DFT results

According to GGA-PBEsol, Al2GaN3 [I4/mmm, #139] has a Debye temperature (elastic) of 972.5 K.
At the GGA-PBEsol level, TaRuCo2 [P4/mmm] shows a Debye temperature (elastic) of 463.9 K.
At the GGA-PBEsol level, lonsdaleite (C) [P63/mmc] shows a Debye temperature (elastic) of 2240 K. In experiments on C (diamond, Fd-3m), the Debye temperature is 1860 K (approximate value).
At the GGA-PBE level, Ca2SrNSb [P4/mmm, #123] shows a Debye temperature (elastic) of 372.2 K.
According to r²SCAN, AlRu [P63/mmc] has a Debye temperature (elastic) of 523.2 K.
According to r²SCAN, MoHfN [P3m1, #156] has a Debye temperature (elastic) of 457.9 K.
According to GGA-PBEsol, VWC2 [P-6m2, #187] has a Debye temperature (elastic) of 674.0 K.
At the GGA-PBEsol level, TiSiC2 [P3m1, #156] shows a Debye temperature (elastic) of 685.4 K.
At the GGA-PBEsol level, NiRuAl2 [P4/mmm] shows a Debye temperature (elastic) of 558.2 K.
According to GGA-PBEsol, smithsonite (zinc(II) carbonate) [R-3c, #167] has a Debye temperature (elastic) of 557.4 K.
At the GGA-PBEsol level, ordered Sc0.5In0.5N [R3m, #160] shows a Debye temperature (elastic) of 402.7 K.
At the GGA-PBEsol level, AlBP2 [P3m1, #156] shows a Debye temperature (elastic) of 686.3 K.
According to GGA-PBEsol, AlNiIrTi [P4mm, #99] has a Debye temperature (elastic) of 389.0 K.
At the PET-OMAD-S (machine-learned potential) level, ordered K0.75Li0.25I [Pm-3m, #221] shows a Debye temperature (elastic) of 135.3 K.
At the GGA-PBEsol level, GaInScN3 [P3m1, #156] (+0.75% biaxial strain in the (0001) plane) shows a Debye temperature (elastic) of 570.5 K.
At the GGA-PBEsol level, TaNbGe [P3m1] shows a Debye temperature (elastic) of 242.8 K.
According to GGA-PBE, Na2HF [P4/mmm, #123] has a Debye temperature (elastic) of 471.8 K and an alloy formation enthalpy from the Fm-3m parent compounds NaF and NaH of 6.655 meV atom⁻¹.
According to GGA-PBEsol, W2Mo [I4/mmm, #139] (on the lattice of NbW2) has a Debye temperature (elastic) of 374.9 K.
According to LDA, zinc-blende GeC [F-43m] has a Debye temperature (elastic) of 740.8 K.
According to GGA-PBEsol, ordered MoSb0.5P0.5 [P-6m2, #187] has a Debye temperature (elastic) of 451.4 K.
According to r²SCAN, AgMo3 [Pm-3m, #221] has a Debye temperature (elastic) of 398.4 K.
At the GGA-PBEsol level, Ta2Ti [Cmcm, #63] shows a Debye temperature (elastic) of 195.3 K.
At the GGA-PBEsol level, fergusonite LaNbO4 [C2/c] (at 12 GPa) shows a Debye temperature (elastic) of 470.6 K.
At the GGA-PBEsol level, AlGaNP [Pmm2, #25] shows a Debye temperature (elastic) of 544.3 K.
According to GGA-PBEsol, In (indium metal) [I4/mmm, #139] has a Debye temperature (elastic) of 87.65 K. When it is measured, the Debye temperature is 109 K (0 K, calorimetric).
According to GGA-PBEsol, CuBr (copper monobromide) [P6_3mc, #186] has a Debye temperature (elastic) of 184.2 K. Measurements on CuBr (F-43m) find a Debye temperature of 163 K (from elastic constants, from the elastic constants measured by Hanson et al.).
At the GGA-PBEsol level, alpha-elemental tin (+0.5% biaxial strain in the (001) plane) shows a Debye temperature (elastic) of 199.1 K. In the lab, unstrained Sn (gray, Fd-3m) shows a Debye temperature of 210 K (calorimetric, low-temperature limit).
At the r²SCAN level, L10 GaTi shows a Debye temperature (elastic) of 470.3 K.
According to PET-OMAD-S (machine-learned potential), PbSrF4 [P4/mmm, #123] has a Debye temperature (elastic) of 263.5 K.
According to PET-OMAD-S (machine-learned potential), GaBP2 [P-4m2, #115] has a Debye temperature (elastic) of 569.4 K.
At the GGA-PBEsol level, PtCu [P-6m2, #187] shows a Debye temperature (elastic) of 319.6 K. Experimentally, PtCu (R-3m) has a Debye temperature of 314 K (from the low-temperature heat capacity, on a sample with 50.44 at.% Pt).
At the GGA-PBEsol level, L10 AuCu [P4/mmm] (at 6 GPa) shows a Debye temperature (elastic) of 233.8 K.